DFT results

We ran r2SCAN meta-GGA on MgPd9TlPb (I4mm, No. 107) and found that its calculated band gap is 0.00 eV. We ran r2SCAN meta-GGA on AgInTe2 (I-42d) and found that its volume is 34.1 Å³ per atom. Experiment gives AgInTe2 (I-42d) a volume of 33.02 Å³/atom (diffraction). When Na3AuO2 (Fmmm) is calculated with r2SCAN meta-GGA, the density is 4.60 g/cm³, the energy above competing phases is 39 meV/atom and the cohesive energy is 3.22 eV/atom. We ran r2SCAN meta-GGA on K2W3Mo3Se6 (Pm) and found that its density is 7.00 g/cm³ and its cohesive energy is 4.85 eV/atom. When Sc7Mg3Zr2Si8 (P2/m, No. 10) is calculated with r2SCAN meta-GGA, the density is 3.53 g/cm³, the energy above competing phases is 20 meV/atom, the cohesive energy is 4.84 eV/atom and the states at Fermi level is 0.48 per eV per atom. We ran r2SCAN meta-GGA on face-centered cubic Ba and found that its net magnetic moment is 0.00 μB per atom. We ran DFT (PBE) on CaCuSn (P63/mmc) and found that its formation energy is -0.41 eV per atom. We ran r2SCAN+U on Ba2TaMoO6 (Fm-3m, No. 225) and found that its density is 7.71 g/cm³ and its energy above competing phases is -80 meV/atom. We ran DFT (PBE) on Hf3Ta2Si3 (P63/mcm) and found that its volume is 17.5 Å³ per atom. We ran r2SCAN+U on SrTiF6 (P-31c, No. 163) and found that its formation energy is -3.89 eV per atom. We ran r2SCAN+rVV10 on KMn2Cd2As3 (R3m, No. 160) and found that its net magnetic moment is 0.00 μB per atom. When SrO (Pm, No. 6) is calculated with r2SCAN meta-GGA, the volume is 19.4 Å³ per atom. Experiment gives SrO (Fm-3m) a volume of 14.99 Å³/atom (diffraction). We ran PBE0 on Cs2RbBiF6 (Fm-3m) and found that its formation energy is -2.70 eV per atom. When KOsO3 (Fd-3m, No. 227) is calculated with r2SCAN meta-GGA, the net magnetic moment is 0.00 μB per atom. We ran r2SCAN meta-GGA on SrCuCoF7 (C2/c, No. 15) and found that its largest atomic moment is 2.99 μB, its magnetisation is 0.00 T and its lead of parallel spins over the best other order is -45 meV per magnetic atom. When Y2Rh3Ir2B4 (Fmmm, No. 69) is calculated with r2SCAN meta-GGA, the density is 10.16 g/cm³, the cohesive energy is 6.57 eV/atom and the states at Fermi level is 0.29 per eV per atom. When PbHgF6 (Amm2, No. 38) is calculated with r2SCAN meta-GGA, the density is 8.81 g/cm³, the energy above competing phases is 83 meV/atom and the cohesive energy is 2.89 eV/atom. We ran a learned potential, which relaxed it where DFT didn't on Cs2CrAs2 (Ibam) and found that its volume, as a learned potential alone relaxes it is 33.68 Å³ per atom, its formation energy, as a learned potential alone relaxes it is -0.395 eV per atom and its energy above rivals, as a learned potential alone relaxes it is 46 meV per atom. We ran HSE06 hybrid DFT on KSiBO4 (P6_3, No. 173) and found that its calculated least direct gap is 7.36 eV, its density is 2.88 g/cm³ and its energy above competing phases is 33 meV/atom. When Ga2ZrBr6 (P2_1/c, No. 14) is calculated with r2SCAN+rVV10 (remark: the crystal is unstable), the energy to give off solid Br is 1.14 eV per atom. We ran DFT (PBE) on LuNiSn (Pnma, No. 62) and found that its net magnetic moment is 0.00 μB per atom. When NbMnNiBe3 (R3m, No. 160) is calculated with r2SCAN meta-GGA, the volume is 10.7 Å³ per atom. We ran the learned potential PET-MAD, at its own relaxed structure and not DFT's on TcCuAs (P4/nmm, No. 129) and found that its volume, as a learned potential alone relaxes it is 15.27 Å³ per atom, its formation energy, as a learned potential alone relaxes it is -0.022 eV per atom and its energy above rivals, as a learned potential alone relaxes it is 175 meV per atom. When LiCa10In (I4/mmm, No. 139) is calculated with r2SCAN meta-GGA, the net magnetic moment is 0.00 μB per atom. When Mn7O8(AsO4) (P-4m2, No. 115) is calculated with r2SCAN meta-GGA, the density is 4.76 g/cm³, the energy above competing phases is 168 meV/atom, the cohesive energy is 4.78 eV/atom and the states at Fermi level is 0.25 per eV per atom. When half-Heusler LiMgSb (F-43m, No. 216) is calculated with r2SCAN+rVV10, the formation energy is -0.68 eV per atom. We ran r2SCAN+rVV10 on Si2B11O10S7 (P-1, No. 2) and found that its density is 2.36 g/cm³, its energy above competing phases is 39 meV/atom and its cohesive energy is 5.96 eV/atom. We ran DD-RSH-CAM with spin-orbit coupling on Rb2SbBrCl4 (Cm, No. 8) and found that its calculated band gap is 5.51 eV. When RuO2F2 (Fdd2) is calculated with r2SCAN meta-GGA, the net magnetic moment is 0.00 μB per atom. We ran r2SCAN meta-GGA on LaPtSb (F-43m) and found that its volume is 26.6 Å³ per atom. When KNi2Se2 (I4/mmm, No. 139) is calculated with DFT (PBEsol), the logarithmic mean energy of the phonons that couple is 9.0 meV, the London penetration depth without defects is 80 nm, the coherence length without defects is 50 nm, the spread of the superconducting gap over the Fermi surface is 38 % and the product of λ and the phonons' mean square energy is 121 meV². We ran r2SCAN+rVV10 on CsOH (Cmc2_1, No. 36) and found that its calculated band gap is 4.39 eV.